First-principles data

## NbMo3S8 [Cm], sheet, 2 layers
HSE12s results
work function φ: 6.24 eV

## Pt3Au2, (0001) film, about 12 Å thick ({111} on the underlying cubic axes), with Cu for the outermost Pt
PBEsol results
remark: doubtful
thickness d from the bottommost to the topmost atom: 8.890 Å
substituent–host NN distance in the slab: 2.635 Å

## monoclinic Ge2 Si1 [P2/m], (100) surface, d_slab = 10.3 Å, hydrogen termination
PBEsol results
EA: 3.49 eV

## tetragonal Al1 Sc2 Zn1 [P4/mmm], (110) surface, 9.3 Å thick
mBEEF results
electronic DOS in a window of about ±0.2 eV centered on the Fermi energy: 0.809 states/eV per atom

## tetragonal Cl5 Nb1 Rb2 Se1 [I4mm]
PBEsol+DMFT results
largest long-lived d-shell local moment in the paramagnetic state: 0.037 μ_B
maximum instantaneous local moment of a d shell: 1.564 μ_B

## β-B2O3 [Cmc21]
HSE06 results
unit-cell parameter a: 7.799 Å
cell length b: 4.618 Å
cell length c: 4.125 Å
experimental value: a = 7.804 Å (powder X-ray diffraction, on the paper's own axes)

## hexagonal B1 Ge1 Nb2 [P6₃/mmc], neutral Nb vacancy (V_Nb), periodic cell with 32 atoms
SCAN results
electronic DOS in a window of about ±0.4 eV centered on the Fermi energy: 0.436 states/eV per atom

## orthorhombic Cd1 Se2 Te6 Zn7 [Pmm2], neutral Zn vacancy (V_Zn) (site 2 of 5), 32-atom host supercell, chemical potentials taken from the elemental phases
HSE06 results
remark: doubtful: it includes the strain energy of another functional's geometry
ΔE_f: 3.17 eV

## cubic Co1 Mg1 Ru1 Si1 [F-43m], (110) surface, 12.3 Å thick
HSE06 results
electronic DOS in a window of about ±0.2 eV centered on the Fermi energy: 0.334 states/eV per atom

## CdZn3Se2Te2 [R3m], neutral Se vacancy (next to 4 Zn), 32-atom cell, from the pure elements
WC results
remark: doubtful: it includes the strain energy of another functional's geometry
ΔE_f: 3.62 eV

## orthorhombic Ge1 Ni1 V1 [Pnma], (010) surface, 7.2 Å thick
r²SCAN results
remark: doubtful
surface energy σ: 1.95 J/m^2

## tetragonal Co3 Ni1 Pt4 [I4/mmm], (100) surface, 7.5 Å thick
HISS results
remark: doubtful: it includes the strain energy of another functional's geometry
surface energy σ: 1.78 J/m^2

## Cs2PdSeTe [Imm2]
r²SCAN results
unit-cell parameter a: 3.975 Å
cell length b: 11.07 Å
cell length c: 8.160 Å

## monoclinic Al4 B1 Ga3 N8 [Cm], neutral B self-interstitial (Bᵢ), 48-atom host supercell, chemical potentials taken from the elemental phases
LDA results
remark: doubtful: it includes the strain energy of another functional's geometry
ΔE_f: 3.63 eV

## monoclinic Cd2 S1 Se4 Zn3 [C2], neutral Se-on-S antisite defect (Se_S), 40-atom host supercell, chemical potentials taken from the elemental phases
PBEsol results
ΔE_f: 0.25 eV

## orthorhombic Ge1 K1 N1 O1 [Pca2₁], (100) surface, 11.5 Å thick
r2SCAN+rVV10 results
ionization energy: 5.01 eV

## tetragonal PdF₂, (001) surface, 5.2 Å thick
PBEsol results
theoretical band-gap energy: 0.00 eV

## orthorhombic Ag3 Al4 Ba2 Sn1 [C222], In replacing Al (In_Al) (site 3 of 3), 1 out of 12
MS1 results
electronic DOS in a window of about ±0.4 eV centered on the Fermi energy: 0.506 states/eV per atom

## trigonal N2 Sc3 Sn2 Zr1 [P3m1], neutral Sn vacancy (V_Sn) (next to 3 Sc, 6 Sn and 3 Zr), periodic cell with 32 atoms
r²SCAN results
mean outward relaxation of the nearest neighbours around the defect: -0.006 Å
maximum host-atom displacement Δr_max: 0.081 Å

## rhombohedral Ca1 La2 O6 Zr1 [R3], Ce replacing La (Ce_La) (site 2 of 2), 1 out of 6
PBE0-1/3 results
theoretical electronic gap between occupied and empty levels: 5.446 eV
total spin magnetic moment of the cell: 1 μ_B
maximum atom-resolved spin moment: 0.977 μ_B

## monoclinic S3 Se5 Sn3 Ti1 [Pm], free-standing 2D crystal, 1-layer-thick film
LDA results
remark: doubtful: the gap is so narrow that the bands may be crossed or inverted
theoretical direct band gap: 0.354 eV

## trigonal Ag7 Au3 Sn1 [P3m1], neutral O at an interstitial site (Oᵢ), periodic cell with 33 atoms
r²SCAN results
remark: doubtful: a reported test of magnetic order or of stability may not show what is said of it
maximum host-atom displacement Δr_max: 2.676 Å

## tetragonal Cu1 Ge2 La1 Ni1 [P4/nmm], (100) surface, 6.3 Å thick
PBEsol results
electronic DOS in a window of about ±0.2 eV centered on the Fermi energy: 0.777 states/eV per atom

## orthorhombic ordered Hf₀.₅Ti₀.₅Se₂ [Imma], (110) surface, 7.7 Å thick
r²SCAN results
surface energy σ: 0.45 J/m^2